DFT results

crystal	symmetry	case	theory	remark	result	experiment
Ta₃Nb₂Rh	P4/mmm	-	GGA-PBEsol	-	stiffness matrix element C33 316.3 GPa; stiffness matrix element C44 62.75 GPa; ħω_p (directional average) 5.796 eV; unscreened plasma energy in the basal plane 6.307 eV; Drude plasma frequency for light polarized along c 4.609 eV; directionally averaged resistivity–mean free path product 8.673 10⁻¹⁶ Ω m²	-
In₄AlP₅	R3m	-	optB88-vdW	-	effective mass of electrons 0.07 m_e	-
HfTiSn	I4mm	-	PET-OMat-S (machine-learned potential)	-	formation energy per atom -0.30 eV per atom	-
wurtzite-derived zinc silicon nitride	-	+3.6% shear, axes [001] and [100]	r²SCAN	-	energy difference ΔE with respect to the unstrained lattice 4.223 meV per atom; stress in shear 3.656 GPa	-
La₂CuAl₃	Cm	-	GGA-PBEsol	-	cell volume per atom 21.9 Å³/atom	-
Mg₃ZnSe₄	P4/mmm	-	GGA-PBEsol	-	cell volume per atom 19.7 Å³/atom	-
CsCdP	P6̄m2	-	GGA-PBEsol	-	VRH shear modulus G 19.12 GPa; Hill-averaged Young's modulus 47.83 GPa; stiffness matrix element C11 83.02 GPa; stiffness matrix element C12 32.76 GPa; stiffness matrix element C13 8.85 GPa	-
Rb2SeBr4	I4/mmm	+1% biaxial strain in the (110) plane	HSE	-	computed electronic band gap 2.90 eV	-
SrPt₃P	P4mm	-	OFR2	-	formation energy per atom -0.85 eV per atom	-
CdZn₂S₃	I4̄m2	(001) in-plane biaxial strain of +1.5%	PET-MAD-S 1.6 (machine-learned potential)	-	cell volume per atom 21.6 Å³/atom	-
ZrTiLiIn	P4mm	-	rSCAN	doubtful	⟨vF⟩ 2.540 10⁵ m/s	-
ZrTiVO	Immm	-	r²SCAN	-	formation energy per atom -1.36 eV per atom	-
delafossite LaCuO2	R-3m	-1.2% biaxial strain in the (0001) plane	GGA-PBEsol	-	cell volume per atom 17.4 Å³/atom	unstrained LaCuO2 (R-3m): volume 18.10 Å³/atom (diffraction)
Mg₅SSe₄	Immm	+3.6% [010] uniaxial strain	r²SCAN	-	frequency of the lowest Γ-point optical mode (negative values denote imaginary frequencies) -30.96 cm-1	-
ZrTiTe6	Pm	-	HSE06+D3(BJ)	-	N(E) within ~0.4 eV of EF 0.215 states/eV per atom; largest normal-mode wavenumber at the simulation cell's Brillouin-zone center 279.8 cm-1; formation energy referenced to the P21/m phases of ZrTe₃ and TiTe₃ 8.070 meV per atom	-
K₄Na₂AsP	P6̄m2	-	r2SCAN+D3(BJ)	doubtful: it includes the strain energy of another functional's geometry	formation energy per atom -0.48 eV per atom	-